Computed values

## NbWC2 (P-6m2)
PBEsol+SOC results
calculated band gap: 0.00 eV

## AlB2-type TiB2, +1% biaxial strain in the (0001) plane
PBE results
calculated band gap: 0.00 eV
lab value: unstrained TiB2 (P6/mmm): band gap 0 eV (a metal, no gap)

## Ag2S (Pn-3m)
r²SCAN results
calculated band gap: 1.92 eV
lab value: Ag2S (P21/c): band gap 1.14 eV

## AlLiSi (F-43m), +2% biaxial strain in the (110) plane, other dimensions held
PBEsol+D3(BJ) results
calculated band gap: 0.00 eV

## ZnCdTe2 (P3m1)
r2SCANh results
calculated band gap: 1.85 eV

## half-Heusler SnAuSc (F-43m), at 0.5 GPa
PBEsol results
remark: doubtful: the gap is so narrow that the bands may be crossed or inverted
calculated band gap: 0.14 eV

## antifluorite Li2Se (Fm-3m), +1.5% biaxial strain in the (001) plane, other dimensions held
LDA results
calculated band gap: 2.71 eV

## ZnSr2P2 (I4/mmm)
HSE06@PBE results
calculated band gap: 1.21 eV

## C (Fd-3m), at 10 GPa
HSE06@PBE results
calculated band gap: 5.34 eV
lab value: C (diamond, Fd-3m) at ambient pressure: band gap 5.6 eV (0 K)

## Mo3WN4 (P-6m2)
PBEsol results
calculated band gap: 0.00 eV

## zincblende ZnS (F-43m), at 3 GPa
GW (G0W0@PBE) results
calculated band gap: 3.54 eV
lab value: ZnS (zincblende, F-43m) at ambient pressure: band gap 3.68 eV (300 K)

## half-Heusler ZnLiN, +3% biaxial strain in the (111) plane
PBE0@PBE results
remark: doubtful: a single step from semilocal orbitals may not be sound here
calculated band gap: 2.09 eV
lab value: unstrained ZnLiN (F-43m): band gap 1.98 eV (photoacoustic spectroscopy)

## Pb3Ca (Pm-3m)
r2SCAN+SOC results
calculated band gap: 0.00 eV
lab value: band gap 0 eV (L1_2, a metal, no gap)

## rocksalt SrS
PBE0@PBE results
calculated band gap: 4.17 eV
lab value: band gap 4.1 eV (298 K)

## rocksalt HfC, +1% biaxial strain in the (001) plane
r²SCAN results
calculated band gap: 0.00 eV

## zinc-blende ZnSe (F-43m), +2.25% biaxial strain in the (001) plane, other dimensions held
PBE0@PBE results
calculated band gap: 2.85 eV
lab value: unstrained ZnSe (zincblende, F-43m): band gap 2.7 eV (298 K)

## GeC (R-3m), +1% uniaxial strain along [1-100]
r2SCAN+D3(BJ) results
calculated band gap: 0.62 eV

## cubic CaCsBr3
GW (G0W0@PBEsol) results
calculated band gap: 6.67 eV

## sphalerite-type CdSe, -1% biaxial strain in the (001) plane
RPBE results
calculated band gap: 0.56 eV
lab value: unstrained CdSe (sphalerite, F-43m): band gap 1.7 eV (300 K, direct)

## B2AsSb (P-4m2)
HSE06 results
calculated band gap: 1.43 eV

## antifluorite Na2Te
PBE results
calculated band gap: 2.04 eV

## Tl2SiF6 (Fm-3m)
GW (G0W0@PBE) results
calculated band gap: 7.65 eV

## MgGeO2 (R-3m)
PBE0@PBE results
calculated band gap: 2.54 eV

## LiAuGe (P63/mmc)
PBEsol results
calculated band gap: 0.00 eV

## BeHgS2 (P3m1)
r2SCAN+rVV10 results
calculated band gap: 1.10 eV

## BAlN2 (R-3m)
PBE0@PBE results
calculated band gap: 4.68 eV

## HgCdSe2 (P-4m2)
HSE06 results
calculated band gap: 0.35 eV

## hexagonal Li3P (P6_3/mmc), +1% biaxial strain in the (11-20) plane
GW (G0W0@PBE) results
calculated band gap: 1.45 eV

## wurtzite BeO (P6_3mc)
HSE06@PBE results
calculated band gap: 9.51 eV
lab value: band gap 10.6 eV (wurtzite)

## MgGeN2 (P3m1), +0.8% biaxial strain in the (0001) plane
GW (G0W0@PBEsol) results
calculated band gap: 1.16 eV
lab value: MgGeN2 (Pna21): band gap 4.28 eV (film, optical transmittance)

## zincblende CdS
HSE06 results
calculated band gap: 1.86 eV
lab value: band gap 2.4 eV (zincblende, 300 K, direct)

## fluorite CdF2, at 9 GPa
GW (G0W0@PBE) results
calculated band gap: 5.77 eV
lab value: CdF2 (Fm-3m) at ambient pressure: band gap 7.8 eV (an indirect gap, at an unstated temperature)